crystal, symmetry, case, experiment, functional, remark, result
ZrCaC4, P2/m, "P-1-ordered, unlike-pair fraction 67%", -, PBEsol, -, formation enthalpy 0.07 eV atom⁻¹
NbTiO4, Pca2_1, -, -, PBE, -, first-shell Ti bond distance (max.) 2.184 Å
Ga4Sr, I4/mmm, -, -, PBEsol, -, ρ × λ parallel to the c axis 45.37 10⁻¹⁶ Ω m²
Al3SbP2, Cc, -, -, PBE, -, atomic volume 23.6 Å3/atom
FeCo2CSn, P4/mmm, (001) plane strained biaxially by +1.5%, -, PBE, -, atomic volume 11.7 Å3/atom
ordered CdSe0.5Te0.5, P3m1, (11-20) plane strained biaxially by -0.5%, -, HSE06@PBE, -, theoretical E_g^dir 0.994 eV
SnHfO4, P-4m2, -, -, PBEsol, -, lowest ω_opt(Γ) (< 0 if imaginary) 37.40 cm⁻¹; average ε_∞ 5.251; directionally averaged long-wavelength refractive index 2.292; extraordinary minus ordinary refractive index -0.064
ordered GaTe0.5Se0.25S0.25, P3m1, -, -, PBE+D3(BJ), -, isotropic shear modulus μ (Hill approximation) 17.44 GPa; Hill-averaged Young's modulus 43.78 GPa; C11 81.12 GPa; C12 21.28 GPa; C13 13.91 GPa
Cr3Li2O7, P2_1/m, -, -, PBE+U, -, largest local magnetic moment (spin contribution) 2.250 Bohr magnetons
Ni3CoSi4, R3, (0001) plane strained biaxially by -1.5%, -, PBE, -, cell length a 6.265 Å; c lattice constant 7.838 Å; ρ_calc 6.495 g/cc; avg. NN distance r_NN 2.341 Å; shortest Ni nearest-neighbour distance 2.340 Å; first-shell Ni bond distance (max.) 2.794 Å
Cu2Zn3O5, Imm2, -, -, SevenNet-l3i5 (machine-learned potential), -, "isotropic shear modulus μ (Hill approximation) 19.84 GPa; Hill-averaged Young's modulus 56.54 GPa; ν_H 0.425; speed of sound (longitudinal, polycrystalline) 5.247 km s⁻¹; polycrystalline shear wave velocity 1.900 km s⁻¹; θ_D^el 279.2 K"
TiSn2Pb3O9, Pm, (001) plane strained biaxially by +1.6%, -, PBEsol, -, m_h* (harmonic average over directions) 0.759 mₑ; strain energy 3.878 meV/atom; avg. in-plane stress (+ = tension) 3.107 GPa
BiHg2Cl, R3m, -, -, PBE, -, ρ_calc 7.007 g/cc; avg. NN distance r_NN 2.889 Å; cell length a 4.969 Å; c lattice constant 21.47 Å; average of the 4 shortest interatomic distances from the Bi site 2.862 Å
SnO, Pmn2_1, (010) plane strained biaxially by +2.4%, -, rVV10, -, lowest ω_opt(Γ) (< 0 if imaginary) 94.58 cm⁻¹
ZrS2, -, "two-dimensional crystal, constrained to the SnS2 lattice", -, HSE06, -, IP 7.07 eV
In4Ga3PAs6, R3m, -, -, PBE, -, cell length a 4.222 Å; c lattice constant 72.54 Å; ρ_calc 5.111 g/cc; avg. NN distance r_NN 2.548 Å; shortest In nearest-neighbour distance 2.576 Å; first-shell In bond distance (max.) 2.676 Å
Sn3GeO8, P2, "+2% uniaxial strain along [010], other dimensions held", -, PBEsol, -, avg. NN distance r_NN 1.976 Å; shortest O nearest-neighbour distance 1.900 Å; first-shell O bond distance (max.) 2.182 Å
LaNd3Zr4O14, R-3m, -, -, r2SCAN, -, largest local magnetic moment (spin contribution) 2.677 Bohr magnetons
φ-In2Ag, -, -, "a = 6.883, c = 5.615 Å (CuAl2 type)", PBE, -, ρ_calc 7.997 g/cc; avg. NN distance r_NN 2.961 Å; cell length a 6.994 Å; c lattice constant 5.731 Å; average of the 10 shortest interatomic distances from the Ag site 2.981 Å
Cd5MgTe6, P3m1, -, -, TPSS, -, theoretical E_g^dir 1.177 eV
rhombohedral LaAlO3, R-3c, -, "band gap = 5.6 eV (single crystal, optical measurement)", PBEsol, -, theoretical E_g^dir 3.992 eV
Ga3NO3, R-3m, "ε_[11-20] = -1%, uniaxial", -, PBE, -, cell length a 5.928 Å; c lattice constant 14.80 Å; ρ_calc 6.039 g/cc; avg. NN distance r_NN 1.941 Å; shortest O nearest-neighbour distance 1.929 Å; first-shell O bond distance (max.) 2.117 Å
MoTiN2, P-6m2, -, -, MACE-MPA-0 (machine-learned potential), -, "C44 103.7 GPa; ν_H 0.287; speed of sound (longitudinal, polycrystalline) 7.791 km s⁻¹; polycrystalline shear wave velocity 4.261 km s⁻¹; θ_D^el 661.7 K"
β-TaNO, P21/c, -3.6% uniaxial strain along [001], -, PBE, doubtful, m_h* (harmonic average over directions) 1.226 mₑ